Q: What does r2SCAN give for Tl2CaO4 (Fd-3m)?
A: The volume per atom is 15.7 Å³ per atom.
Experimentally, Tl2CaO4 (Cmcm) has a volume of 13.72 Å³/atom (diffraction).

Q: What does vdW-DF3-opt2 give for CsAs4O6F (P6/mmm)?
A: The volume per atom is 18.9 Å³ per atom.

Task: estimate the r2SCAN result for Na3VS4 (P-421c).
Answer: volume per atom 21.9 Å³ per atom

Q: What does r²SCAN+rVV10 give for Hg2Br2ClF (Cm)?
A: The volume per atom is 26.1 Å³ per atom.